## CaGa$_2$Se$_2$Te$_2$ (No. 66)
DFT-HSE06 results
calculated band gap: 1.76 eV

## Pb$_3$Sn$_2$S$_2$Se$_3$ (No. 160), biaxial ε$_∥$ = -1%, (11$\bar{2}$0) plane
DFT-r2SCAN results
remark: doubtful: the gap is so narrow that the bands may be crossed or inverted
calculated band gap: 0.10 eV

## LuAuSTe (No. 166)
HISS results
calculated band gap: 0.88 eV

## Ni2In-type strontium fluoride
DFT-r2SCAN results
calculated band gap: 7.00 eV

## PdSn$_2$ (No. 225)
DFT-PBEsol results
calculated band gap: 0.00 eV
lab value: PdSn2 (phase not stated): band gap = 0 eV (a metal, no gap)

## Rb4H4TeS3 (Cm)
BLYP+D3 results
calculated band gap: 1.04 eV

## Ga$_2$AlP$_2$Sb (No. 8)
HSEsol results
calculated band gap: 1.40 eV

## Fe$_2$NiPd (No. 12)
DFT (LDA) results
calculated band gap: 0.00 eV

## zinc oxide, [1$\bar{1}$00]–[11$\bar{2}$0] shear strain: +3.6%
r2SCANh results
calculated band gap: 2.07 eV
lab value: unstrained ZnO (P63mc): band gap = 3.44 eV (0 K, direct)

## Ga3P2Sb (I-4m2), at 3 GPa
DD-PBE0 results
calculated band gap: 0.98 eV
lab value: Ga3P2Sb (alloy, F-43m): band gap = 1.65 eV (film)

## AgSeO4 (P-1), on the lattice of AgSO4
revTPSS results
calculated band gap: 0.00 eV

## PbCdSn2Se4 (C2/m)
DFT-r2SCAN results
calculated band gap: 0.57 eV

## CsRbS (No. 166)
DFT-HSE06 results
calculated band gap: 2.88 eV

## Sc$_2$GeSe$_4$ (No. 227)
TM results
calculated band gap: 0.74 eV

## NbO$_2$At (No. 63)
rVV10 results
calculated band gap: 0.00 eV

## In$_3$S$_2$ (No. 12)
DFT-PBEsol results
calculated band gap: 0.00 eV